First-principles data

With PBE+U, we obtain for K₂Sb₂Fe₂O₇ in P3̄m1 a length of lattice vector a of 5.937 Å and a cell length c of 8.408 Å. In experiments on CO2 (Pa-3), a = 5.64 Å (cubic) and the density is 1.56 g/cm³ (cubic, 194 K). With HSE06+D3, we obtain for CO₂ (carbon dioxide) in Pa3̄ a length of lattice vector a of 5.681 Å, a density of 1.594 g cm⁻³, a nearest-neighbor distance averaged over all atoms of 1.162 Å, a minimum first-shell distance around O of 1.162 Å and a longest O bond length in the first coordination shell of 1.162 Å. With r2SCAN+D3(BJ), we obtain for C₁₀H₆Cl₂AuI₄N₂ in P1̄ a length of lattice vector a of 6.739 Å, a lattice parameter b of 8.584 Å, a cell length c of 8.829 Å, a density of 3.469 g cm⁻³ and a nearest-neighbor distance averaged over all atoms of 1.465 Å. In the lab, CaZn (Cmcm) shows a = 4.202, b = 11.61, c = 4.442 Å (quoted from ICSD entry 58944, on the paper's own axes) and a density of 3.23 g/cm³ (CrB type, X-ray density, X-ray diffraction). With r2SCAN, we obtain for CaZn in Cmcm a length of lattice vector a of 4.211 Å, a lattice parameter b of 11.17 Å, a cell length c of 4.453 Å, a density of 3.343 g cm⁻³, a nearest-neighbor distance averaged over all atoms of 2.855 Å and a shortest Zn nearest-neighbor distance of 2.598 Å. With r2SCAN+D3(BJ), we obtain for Ga₄Ge₄Te₃S in Pm a length of lattice vector a of 6.879 Å, a lattice parameter b of 3.988 Å, a cell length c of 11.79 Å, a density of 5.149 g cm⁻³, a nearest-neighbor distance averaged over all atoms of 2.468 Å and an angle β between the conventional lattice vectors a and c of 101.1 degrees. With r2SCAN, we obtain for Pb₇STe₆ in C2/m ((001) plane strained biaxially by +1%) a length of lattice vector a of 15.30 Å, a lattice parameter b of 4.614 Å, a cell length c of 13.60 Å, a density of 7.828 g cm⁻³, a nearest-neighbor distance averaged over all atoms of 3.168 Å and a minimum first-shell distance around S of 3.059 Å. Calculations on Ta₂Cr₂AlC₃ in P6₃/mmc ((0001) plane strained biaxially by -1%) with PBEsol yield a length of lattice vector a of 2.994 Å, a cell length c of 22.84 Å, a density of 9.904 g cm⁻³, a nearest-neighbor distance averaged over all atoms of 2.138 Å, a minimum first-shell distance around C of 1.950 Å and a longest C bond length in the first coordination shell of 2.202 Å. Calculations on ZrMn₂Zn₃ in P4/mmm ((001) plane strained biaxially by -2%) with r2SCAN yield a length of lattice vector a of 3.056 Å, a cell length c of 9.923 Å, a density of 7.117 g cm⁻³, a nearest-neighbor distance averaged over all atoms of 2.683 Å, a minimum first-shell distance around Zn of 2.636 Å and a longest Zn bond length in the first coordination shell of 3.056 Å. With HSE06+D3, we obtain for C₂F₆Zn in P2₁/c (at a pressure of 2 GPa) a length of lattice vector a of 4.626 Å, a lattice parameter b of 6.889 Å, a cell length c of 8.391 Å, a density of 3.097 g cm⁻³, a nearest-neighbor distance averaged over all atoms of 1.429 Å and an avg. 1NN shell distance (F site) of 1.362 Å. In the lab, Cu3N (Pm-3m) shows a = 3.807 Å (ReO3 type) and a density of 6.1 g/cm³ (anti-ReO3). Calculations on Cu3N in Pm-3m with HSE06 yield a length of lattice vector a of 3.818 Å, a density of 6.105 g cm⁻³ and a nearest-neighbor distance averaged over all atoms of 1.909 Å. Calculations on Sr₂GeO₂Te₂ in C2/m (at a pressure of 1.5 GPa) with HSE06 yield a length of lattice vector a of 11.87 Å, a lattice parameter b of 4.058 Å, a cell length c of 7.641 Å, a density of 5.651 g cm⁻³, a nearest-neighbor distance averaged over all atoms of 2.303 Å and a minimum first-shell distance around Sr of 2.483 Å. With r2SCAN, we obtain for Cs₂TaBr₆ in Fm3̄m a length of lattice vector a of 10.85 Å, a density of 4.823 g cm⁻³ and a nearest-neighbor distance averaged over all atoms of 2.852 Å.